Task: estimate the r²SCAN result for Ti2MnRh [P4/mmm] (no spin).
Answer: volume 14 Å³ per atom

Q: What does r2SCAN+U give for NaLiCrO3 [Fddd]?
A: The volume is 9 Å³ per atom.

Task: estimate the r2SCAN+rVV10 result for ZnO$_{2}$H$_{2}$ [Pmn2$_{1}$].
Answer: volume 8 Å³ per atom
Measurements on ZnO2H2 (P212121) find a volume of 10.72 Å³/atom (298 K, diffraction).

Q: What does r2SCAN+rVV10 give for TeOF2 [P21]?
A: The volume is 15 Å³ per atom.
In the lab, it shows a volume of 15.07 Å³/atom (diffraction).

Q: What does r2SCAN+rVV10 give for Y$_{3}$SbSe$_{6}$ [Pm]?
A: The volume is 29 Å³ per atom.

Task: estimate the GGA-PBE result for Ti$_{2}$S [P4/nmm].
Answer: volume 16 Å³ per atom
In the lab, Ti2S (Pnnm) shows a volume of 14.72 Å³/atom (diffraction).

Task: estimate the GGA-PBE result for USiTe3 [R-3].
Answer: volume 37 Å³ per atom

Task: estimate the r²SCAN result for NaNH2 [P4222].
Answer: volume 12 Å³ per atom
Measurements on NaNH2 (Fddd) find a volume of 11.79 Å³/atom (diffraction).

Q: What does r2SCAN+U give for TcFe$_{2}$MnO$_{6}$ [Pc]?
A: The volume is 11 Å³ per atom.

Task: estimate the r2SCAN+rVV10 result for IrTeCl [P63/mmc].
Answer: volume 25 Å³ per atom

Q: What does r2SCAN+rVV10 give for ZnSi$_{2}$O$_{2}$N$_{2}$ [R-3m]?
A: The volume is 10 Å³ per atom.

Task: estimate the r2SCAN+rVV10 result for Cs2LiVF6 [I4/mmm].
Answer: volume 15 Å³ per atom